In the lab, CdS (F-43m) shows a highest zone-centre phonon of 246 cm⁻¹ (film, 4.1 nm, 100 K, in situ resonant Raman). With LDA, we obtain for wurtzite cadmium sulfide [P6<sub>3</sub>mc] (-2.4% biaxial strain in the (0001) plane) (remark: without LO-TO splitting) a top zone-centre optical mode of 313 1/cm.
With PET-OMat-S (machine-learned potential), we obtain for LiAlSn2P4 [I-4] (remark: without LO-TO splitting) a top zone-centre optical mode of 443 1/cm.
With GGA-PBEsol, we obtain for RuSi<sub>2</sub> [Fm-3m] (on the lattice of NiSi2) (remark: without LO-TO splitting) a top zone-centre optical mode of 368 1/cm.
With GGA-PBE, we obtain for WMo [Cmmm] (+3% biaxial strain in the (010) plane) (remark: without LO-TO splitting) a top zone-centre optical mode of 221 1/cm.
With PET-MAD-S 1.6 (machine-learned potential), we obtain for KAgGeS<sub>3</sub> [P2<sub>1</sub>] (remark: without LO-TO splitting) a top zone-centre optical mode of 419 1/cm.
With GGA-PBEsol, we obtain for Li<sub>2</sub>HCl [R-3m] (+1% uniaxial strain along [1-100]) (remark: without LO-TO splitting) a top zone-centre optical mode of 744 1/cm.
Calculations on ScInN<sub>2</sub> [P4/mmm] (+2.4% uniaxial strain along [110]) with GGA-PBEsol (remark: without LO-TO splitting) yield a top zone-centre optical mode of 518 1/cm.
Calculations on Zr<sub>3</sub>Si<sub>2</sub>O<sub>10</sub> [C2/m] with MACE-MPA-0 (machine-learned potential) (remark: without LO-TO splitting) yield a top zone-centre optical mode of 934 1/cm.
With PET-MAD-S 1.6 (machine-learned potential), we obtain for SnSiGe2O8 [P2/m] (+1.12% shear strain between [001] and [010]) (remark: without LO-TO splitting) a top zone-centre optical mode of 872 1/cm.
With GGA-PBE, we obtain for a freestanding sheet of NbS<sub>2</sub> (niobium disulfide) (remark: without LO-TO splitting) a top zone-centre optical mode of 391 1/cm.
Calculations on TlAlPAs [Pmn2<sub>1</sub>] with GGA-PBEsol (remark: without LO-TO splitting) yield a top zone-centre optical mode of 408 1/cm.
In the lab, RbCl (Fm-3m) shows a highest zone-centre phonon of 118 cm⁻¹ (film, far-infrared transmission). With r²SCAN, we obtain for rock-salt rubidium chloride (on the lattice of KCl) (remark: without LO-TO splitting) a top zone-centre optical mode of 168 1/cm.
With LDA, we obtain for rock-salt lanthanum monoselenide (remark: without LO-TO splitting) a top zone-centre optical mode of 191 1/cm.
Calculations on B<sub>4</sub>P<sub>2</sub>AsSb [Pmm2] (+2% uniaxial strain along [001], other dimensions held) with r²SCAN (remark: without LO-TO splitting) yield a top zone-centre optical mode of 723 1/cm.
With MACE-MPA-0+D3(BJ) (machine-learned potential), we obtain for AlPS<sub>4</sub> (aluminum thiophosphate) [I222] (+2.4% biaxial strain in the (001) plane, other dimensions held) (remark: doubtful: it relaxed to a cell whose proportions differ from the given one's by over 8%; without LO-TO splitting) a top zone-centre optical mode of 560 1/cm.
Experimentally, unstrained SnO2 (rutile, P42/mnm) has a highest zone-centre phonon of 782 cm⁻¹ (single crystal, B2g). With GGA-PBEsol, we obtain for scrutinyite-type tin dioxide (-1.5% uniaxial strain along [100]) (remark: without LO-TO splitting) a top zone-centre optical mode of 717 1/cm.
Calculations on AgLiClBr [P3m1] (+3% biaxial strain in the (10-10) plane, other dimensions held) with PET-OMAD-S (machine-learned potential) (remark: without LO-TO splitting) yield a top zone-centre optical mode of 244 1/cm.
With PET-OMAD-S (machine-learned potential), we obtain for Sn3SeTe2 [P-3m1] (+1.2% biaxial strain in the (0001) plane) (remark: without LO-TO splitting) a top zone-centre optical mode of 134 1/cm.
With GGA-PBE, we obtain for WTiO4 [I-4m2] (remark: without LO-TO splitting) a top zone-centre optical mode of 608 1/cm.
Calculations on MnIn<sub>2</sub>O<sub>4</sub> [Fd-3m] (-0.75% biaxial strain in the (001) plane) with GGA-PBE (remark: without LO-TO splitting) yield a top zone-centre optical mode of 530 1/cm.
With GGA-PBEsol, we obtain for HfZrO<sub>4</sub> (HZO) [P-4m2] (+1.2% shear strain between [001] and [110]) (remark: without LO-TO splitting) a top zone-centre optical mode of 656 1/cm.
With PET-MAD-S 1.6 (machine-learned potential), we obtain for Lu2F3Cl3 [P-6m2] (remark: without LO-TO splitting) a top zone-centre optical mode of 412 1/cm.
Experiment gives LiBr (Fm-3m) a highest zone-centre phonon of 170 cm⁻¹ (film, far-infrared transmission). Calculations on rock-salt lithium bromide [Fm-3m] (+5.4% shear strain between [001] and [110]) with GGA-PBEsol (remark: without LO-TO splitting) yield a top zone-centre optical mode of 180 1/cm.
With SevenNet-0 (machine-learned potential), we obtain for Ca<sub>3</sub>BPO<sub>3</sub> [P6<sub>3</sub>/mmc] (remark: without LO-TO splitting) a top zone-centre optical mode of 1227 1/cm.
Calculations on SbB<sub>5</sub>N<sub>6</sub> [R32] with GFN1-xTB (tight binding) (remark: without LO-TO splitting) yield a top zone-centre optical mode of 1523 1/cm.
In the lab, unstrained PbTe (Fm-3m) shows a highest zone-centre phonon of 31.7 cm⁻¹ (a transverse optical mode, at 300 K). Calculations on B1 lead telluride (-2.4% uniaxial strain along [001]) with CHGNet 0.3.0 (machine-learned potential) (remark: without LO-TO splitting) yield a top zone-centre optical mode of 47 1/cm.
With SevenNet-0 (machine-learned potential), we obtain for TaNb4N5 [R-3m] (remark: without LO-TO splitting) a top zone-centre optical mode of 601 1/cm.
Calculations on RuPt [R-3m] with GGA-PBEsol (remark: without LO-TO splitting) yield a top zone-centre optical mode of 218 1/cm.
With GGA-PBEsol, we obtain for cubic rubidium germanium bromide [Pm-3m] (remark: without LO-TO splitting) a top zone-centre optical mode of 84 1/cm.
Calculations on TiAl12 [Im-3] with SevenNet-0 (machine-learned potential) (remark: without LO-TO splitting) yield a top zone-centre optical mode of 273 1/cm.
With GGA-PBEsol, we obtain for MoSi2-type OsAl<sub>2</sub> (remark: without LO-TO splitting) a top zone-centre optical mode of 465 1/cm.
Calculations on Mg2HgSeTe2 [I-4m2] (+3.6% biaxial strain in the (001) plane) with GGA-PBE (remark: without LO-TO splitting) yield a top zone-centre optical mode of 252 1/cm.